GGA-PBEsol gives a (112̄0) slab of rhombohedral MgZn₃O₄ (R3m) (4.8 Å film) an electron affinity of 3.93 eV.
GGA-PBE predicts that a 2D sheet of Ta₃Se₅S (remark: doubtful) has a density of states within about 0.4 eV of the Fermi level of 0.637 states/eV per atom.
GGA-PBE gives a (1 1 0) slab of cubic Li₂PdAl (F4̄3m) (4.3 Å film) a mean distance to the nearest neighbour of 2.546 Å, a distance between the film's outermost nuclei of 2.993 Å and a shortest distance between two atoms of 2.461 Å.
DFT-LDA predicts that a (1 0 1) slab of tetragonal TiH₂ (10.2 Å film) has a density of states within about 0.2 eV of the Fermi level of 0.600 states/eV per atom.
GGA-PBEsol predicts that orthorhombic Ga₃N₂As (Imm2) has a lattice constant a of 3.432 Å, a lattice constant b of 10.38 Å, a lattice constant c of 4.862 Å, a density of 5.984 g/cm³, a mean distance to the nearest neighbour of 2.035 Å and a shortest distance between two atoms of 1.967 Å.
GGA-PBEsol predicts that a neutral Si vacancy (site 3 of 3) in Ge5Si3 (P3m1) (32-atom cell) has a mean outward shift of the defect site's first shell of neighbours of -0.163 Å and a largest shift of a host atom of 0.377 Å.
rev-vdW-DF2 gives the point defect Ga_Sn (site 3 of 5) in tetragonal CuSn₅O₆ (P4mm) (10% Ga) a lattice constant a of 3.818 Å, a lattice constant c of 13.79 Å, a mean distance from the doped site to its 4 nearest neighbours of 2.058 Å and a change in volume per atom of -2.016 %.
vdW-DF-cx gives monoclinic WMo₃SeTe₇ (Pm) a density of states within about 0.4 eV of the Fermi level of 0.342 states/eV per atom.
r²SCAN predicts that monoclinic NaLi₃H₈O₄Cl₄ (C2/m) has an electron effective mass of 0.46 m_e.
SevenNet-0 (machine-learned potential) gives hcp Al (P63/mmc) a volume of 16.5 Å³/atom. As measured, Al (Fm-3m) has a volume of 16.60 Å³/atom (diffraction).
HSE predicts that a (0 1 0) slab of orthorhombic Ga₂AlSbAs₂ (Imm2) (8.3 Å film) has a calculated smallest direct gap of 1.709 eV.
GGA-PBE predicts that orthorhombic WMo (Cmmm) has a lattice constant a of 3.170 Å, a lattice constant b of 4.489 Å, a lattice constant c of 13.45 Å, a density of 14.57 g/cm³, a mean distance to the nearest neighbour of 2.739 Å and a shortest distance between two atoms of 2.733 Å.
SevenNet-l3i5+D3(BJ) (machine-learned potential) gives a 2D sheet of CdI2-type PtO₂ (2 layers) a cleavage energy of 0.70 J/m2.
GGA-PBE predicts that the point defect Hf_Zr in rhombohedral ZrTaC₂ (R3̄m) (1 in 7) has a density of states within about 0.4 eV of the Fermi level of 0.280 states/eV per atom.
HSE gives the point defect V_Ga⁰ (next to 1 As and 3 Sb) in trigonal In₂GaSbAs₂ (P3m1) (48-atom cell) a calculated gap between filled and empty levels of 0.000 eV.
GGA-PBEsol gives orthorhombic PdSeTe (Pca2₁) a calculated band gap of 0.00 eV.
LAK gives cubic Ba₂ZrRuO₆ (Fm3̄m) a density of states within about 0.4 eV of the Fermi level of 0.237 states/eV per atom, a spin polarisation near the Fermi level of -99.85 % and a largest spin moment on one atom of 1.489 μB.
WC predicts that the (010) surface of TiNbO4 (Cmmm) (13.6 Å film) (remark: doubtful: it includes the strain energy of another functional's geometry) has a surface energy of 0.64 J/m2.
optB88-vdW predicts that a (101̄0) slab of hexagonal TiPdGe (P6̄2m) (18.9 Å film) has a density of states within about 0.2 eV of the Fermi level of 0.523 states/eV per atom.
GGA-PBEsol gives a (1 0 0) slab of orthorhombic AlMo (Cmmm) (9.9 Å film) a work function of 4.04 eV.
GGA-PBEsol predicts that Nb substituting for Zr in Hf3Zr (Pmm2) (25% Nb) has a density of states within about 0.4 eV of the Fermi level of 1.018 states/eV per atom.
LAK predicts that Bi4S4Br3Cl (Pm) (remark: doubtful: it includes the strain energy of another functional's geometry) has a formation energy of -0.73 eV/atom.
GGA-PBEsol predicts that the point defect Nb_Ti in trigonal TiMoN₂ (P3̄m1) (1 in 9) has a density of states within about 0.4 eV of the Fermi level of 0.307 states/eV per atom.
GGA-PBE predicts that rhombohedral In₂Al₃P₂As₃ (R3m) has a volume of 24.6 Å³/atom.